First-principles data

Crystal & Space group & Functional & Volume [Å³/atom] & lab value \\
\hline
BaLaCu2O4 & I-42m & PBE & 14.9 & - \\
LaOSe & I4/mmm & PBE & 22.6 & - \\
A15 W3Si & Pm-3n & r2SCAN & 14.8 & - \\
Os2VGa & Fm-3m & PBE & 13.9 & - \\
Ti3Nb2RhSn3 & P63/mcm & r2SCAN & 18.3 & - \\
Li2CN2 & I4/mmm & r2SCAN & 11.6 & volume 11.78 Å³/atom (diffraction) \\
Lu2Ge2O7 (lutetium pyrogermanate) & C2/m & HSE06 & 13.7 & Lu2Ge2O7 (P41212): volume 12.57 Å³/atom (diffraction) \\
Tl2CO3·H2O & Cm & r2SCAN & 14.7 & - \\
PtXeF6 & P-1 & r²SCAN+D4 & 16.9 & - \\
Na10Mn13P12 & P-4m2 & r2SCAN & 18.6 & - \\
FeTaO4 (iron(III) tantalate) & P2/c & r²SCAN+U & 12.4 & - \\
CsTl2I4 & I4/mmm & r²SCAN+rVV10 & 45.9 & - \\
Pb2FeVO6 & P4mm & r²SCAN+U & 13.2 & - \\
Sc4Ru7Si6 & Im-3m & r2SCAN & 15.0 & - \\
LiMnTe2 & P3m1 & PBE & 30.5 & - \\
Na3Cd2Cl7 & R-3m & HSE06+D3 & 25.3 & - \\
LiScSe2 & P2/m & r²SCAN+rVV10 & 20.2 & - \\
Ni9O10 & Pmmm & r²SCAN+U & 9.4 & - \\
La2MnNi9 & Cmmm & r2SCAN & 14.3 & - \\
KTl2HgI5 & Cmc2_1 & r²SCAN+rVV10 & 42.0 & - \\
Y2Pt3Si5 & Ibam & r2SCAN & 17.0 & - \\
KAgS & P4/nmm & r²SCAN+rVV10 & 23.0 & - \\
PbMnO3 & R-3 & r²SCAN+U+rVV10 & 14.7 & - \\
Ce2Ni2In & P4/mbm & r2SCAN & 20.3 & - \\
LuOCl (lutetium oxychloride) & Pmmn & r2SCAN & 21.8 & - \\
CuMn2F6 & Cc & r²SCAN+U & 11.7 & - \\
Li3CuO2(O2)2 & C2/m & PBE & 9.6 & - \\
Sr3Bi2 & R-3c & PBE & 46.8 & - \\
GdCdGa & P-62m & r2SCAN & 22.5 & - \\
LuOF & R-3m & r²SCAN+rVV10 & 12.2 & - \\
GdRu2Si2 & I4/mmm & r2SCAN & 16.7 & - \\
EuIr4B4 & P4_2/n & r2SCAN & 12.9 & volume 12.84 Å³/atom (diffraction) \\